DFT results

Compound, Space group, Case, Theory, Remark, Average volume per atom [A^3/atom], expt.
Li2In3Sn2Pb, Pmmm, (001) plane strained biaxially by -0.75%, PW91, -, 25.5, -
TiSiO4, F-43m, at 6 GPa, CHGNet 0.3.0 (machine-learned potential), -, 19.8, -
Pb2Cd2SnSe5, R3m, -, DFT-PBEsol, -, 25.5, -
MgPtAgGa, F-43m, at 8 gigapascals, DFT-PBE, -, 15.6, -
C16 Zr2Ni, I4/mcm, -, DFT-r2SCAN, -, 18.3, volume 18.47 Å³/atom (diffraction)
3R-InSe, -, -, PET-OMat-S+D3(BJ) (machine-learned potential), -, 29.3, -
NaBiS2, P4/mmm, at 4 gigapascals, DFT (LDA), -, 20.8, -
Ga4P3N, Amm2, -, GFN1-xTB (tight binding), -, 20.3, -
wurtzite MgTe, -, (0001) plane strained biaxially by -1%, DFT-PBE, -, 34.1, unstrained MgTe (P63mc): volume 32.42 Å³/atom (diffraction)
SnSe2O6, P21/c, -, PET-OMat-S (machine-learned potential), -, 17.6, -
Li2RhAl, F-43m, under uniaxial strain of +3.6% in the [110] direction, DFT-r2SCAN, -, 13.5, unstrained Li2RhAl (F-43m): volume 13.57 Å³/atom (diffraction)
Al3B3N5P, P3m1, -, rev-vdW-DF2, doubtful: the cell's symmetry or starting geometry may have kept it from a lower structure, 12.2, -
RuSi2, Fm-3m, -, LDA+SOC, -, 14.6, -
GeSi2, P3m1, -, DFT-PBE, -, 21.5, -
ordered HgS0.6Se0.4, R3m, -, MACE-MPA-0 (machine-learned potential), -, 28.7, -
ZrVC2, P4/mmm, -, DFT-r2SCAN, -, 11.1, -
Pt3Pd2Ni3Si4, Pm, under uniaxial strain of +0.5% in the [001] direction, DFT-PBE, -, 13.6, -
LaYN2, P4/mmm, -, DFT-r2SCAN, -, 16.7, -
HfZr3Se8, P-43m, at 0.5 GPa, GFN1-xTB (tight binding), -, 23.5, -
Nb2Ni12P7, P-6, -, DFT-PBE, -, 11.7, -
Cd2HgTe3, P3m1, -, Stillinger-Weber (force field), -, 33.9, -
ordered Y3Sc0.5Al0.5N4, P2/m, under uniaxial strain of +1% in the [100] direction, PET-MAD-S 1.6 (machine-learned potential), -, 13.6, -
BaSn2PAs, P4mm, -, PET-OMAD-S (machine-learned potential), -, 33.3, -
MgZn2O3, P63mc, at 12 gigapascals, PET-OMat-S (machine-learned potential), -, 11.4, -